* YNi<sub>2</sub>Si<sub>2</sub> [#139], biaxially strained by +0.75% in the (001) plane: PBEsol calculated energy gap 0.00 eV
* Ti<sub>2</sub>HfMoSi<sub>4</sub> [#25], 4 GPa: PBEsol (remark: doubtful) average DOS within approximately ±0.2 eV of the Fermi level 0.609 states/eV per atom
* NbW [Pm-3m]: MACE-MPA-0 (machine-learned potential) shear modulus (VRH average) 84.04 GPa, Hill-averaged Young's modulus 228.5 GPa, total energy with respect to the Cmmm structure 10.21 meV per atom
* AuGaTe<sub>2</sub> [#129], biaxially strained by -1.5% in the (001) plane: PBE a 4.075 Å, length of lattice vector c 11.72 Å, ρ 8.904 g cm⁻³, mean nearest-neighbour (NN) spacing 2.882 Å, d<sub>min</sub>(Ga–first shell) 2.882 Å, maximum first-shell Ga–neighbour separation r<sub>max</sub> 2.894 Å
* SiGe<sub>3</sub> [#115], biaxially strained by +3.6% in the (001) plane: Tersoff (force field) mean atomic volume 22.9 Å³ per atom
* YCo4B [P6/mmm], spins ferromagnetic: PBEsol magnetic moment 0.58 μB per atom; vs experiment: YCo4B (P6/mmm): saturation moment per atom = 0.45 μB (4.2 K, magnetization isotherms up to 9 T)
* LaAl<sub>2</sub>BiO<sub>6</sub> [#155]: MACE-MPA-0 (machine-learned potential) (remark: without LO-TO splitting) highest Γ-point phonon frequency 706 cm-1
* NaBi [P4/mmm]: SevenNet-0 (machine-learned potential) C<sub>44</sub> 4.73 GPa, VRH Poisson's ratio 0.347, longitudinal wave velocity of the polycrystalline aggregate 2.235 km s⁻¹, polycrystalline shear wave velocity 1.082 km s⁻¹, Debye temperature from elastic constants 117.6 K; vs experiment: Debye temperature = 140 K (tetragonal, calorimetric, low-temperature heat capacity)
* WNi [P4/mmm], -0.8% biaxial strain in the (001) plane: LDA wavenumber of the lowest-lying optical phonon at the Brillouin zone centre (negative if imaginary) 172.3 cm-1
* fluorite-type tin dioxide [#225]: PBE ρ 7.420 g cm⁻³, mean nearest-neighbour (NN) spacing 2.221 Å, a 5.129 Å, average Sn-site bond length (8 nearest neighbors) 2.221 Å; vs experiment: SnO2 (tetragonal, hexagonal or orthorhombic): density = 6.95 g/cm³
* Bi<sub>2</sub>Sc<sub>4</sub>SeTe<sub>8</sub> [#8]: r2SCAN+D3(BJ) ρ 6.028 g cm⁻³, mean nearest-neighbour (NN) spacing 2.873 Å, a 21.99 Å, unit-cell parameter b 4.168 Å, length of lattice vector c 11.28 Å, lattice angle β of the conventional cell 115.2 °
* yttrium tantalate [#115], 8 GPa: PBE volumetric change -4.288 %
* Na<sub>3</sub>Li<sub>3</sub>P<sub>2</sub> [#47]: SCAN orientationally averaged effective hole mass (harmonic average) 0.950 m_e
* Sn [Pm-3m], at 0.5 GPa: PBE (remark: doubtful) average electron speed at the Fermi level 13.07 10⁵ m/s
* 2H-tungsten diselenide, biaxially strained by -1.5% in the (0001) plane: HSE06@PBE calculated smallest valence-to-conduction band gap at the same k-point 2.334 eV; vs experiment: unstrained WSe2 (2H, P63/mmc): smallest direct gap = 1.71 eV (77 K, A exciton transition energy, exciton binding not added)
* ScIrSi<sub>3</sub> [#107]: PBE mean atomic volume 16.4 Å³ per atom
* CoAg [#187], biaxially strained by -2% in the (11-20) plane: PBEsol magnetic moment 0.84 μB per atom
* inverse perovskite Ba<sub>3</sub>PbO, biaxially strained by -1.6% in the (001) plane: MACE-MPA-0 (machine-learned potential) E<sub>strain</sub> 3.930 meV per atom, average in-plane stress (σ<sub>xx</sub> + σ<sub>yy</sub>)/2 (tensile > 0) -1.206 GPa
* BaSrHf2O6 [P4/mmm], +1% (001) biaxial strain: PET-OMAD-S (machine-learned potential) E<sub>strain</sub> 3.233 meV per atom, average in-plane stress (σ<sub>xx</sub> + σ<sub>yy</sub>)/2 (tensile > 0) 3.614 GPa
* cubic perovskite magnesium titanate: PBEsol (remark: doubtful) wavenumber of the lowest-lying optical phonon at the Brillouin zone centre (negative if imaginary) -248.4 cm-1
* GaAlBi<sub>2</sub> [#115]: PET-OMAD-S (machine-learned potential) C<sub>44</sub> 26.25 GPa, VRH Poisson's ratio 0.296, longitudinal wave velocity of the polycrystalline aggregate 3.172 km s⁻¹, polycrystalline shear wave velocity 1.708 km s⁻¹, Debye temperature from elastic constants 179.0 K
* Ba<sub>2</sub>MnTaO<sub>6</sub> [#123]: PET-OMat-S (machine-learned potential) mean atomic volume 14.1 Å³ per atom
* PdInSn [#38]: PET-OMat-S (machine-learned potential) formation energy per atom -0.33 eV atom⁻¹
* InAlP<sub>2</sub> [#160]: HSE03 calculated smallest valence-to-conduction band gap at the same k-point 1.831 eV; vs experiment: In0.5Al0.5P (zincblende random alloy, F-43m): smallest direct gap = 2.6 eV (film, low-temperature optical absorption)
* Si<sub>5</sub>C<sub>3</sub> [#215]: PET-OMat-S (machine-learned potential) formation energy per atom 0.14 eV atom⁻¹
* InGaN<sub>2</sub> [#8]: PBEsol wavenumber of the lowest-lying optical phonon at the Brillouin zone centre (negative if imaginary) 87.53 cm-1
* lanthanum lutetium oxide [#156]: PBE+D3(BJ) calculated smallest valence-to-conduction band gap at the same k-point 4.388 eV; vs experiment: LaLuO3 (perovskite, Pnma): optical gap = 5.6 eV
* SnZnO2 [P4mm]: LDA (remark: doubtful) electron band mass 0.34 m_e
* rubidium aluminate [#227]: PET-OMat-S (machine-learned potential) bulk elastic modulus 89 GPa
* Sc2F3Br3 [R3]: SevenNet-0+D3(BJ) (machine-learned potential) (remark: without LO-TO splitting) highest Γ-point phonon frequency 407 cm-1
* Sc2GaAlO6 [P-6m2]: PBEsol bulk elastic modulus 201 GPa
* InGaSe<sub>2</sub> [#187], biaxially strained by +0.8% in the (0001) plane: PBE+D3(BJ) electron band mass 0.07 m_e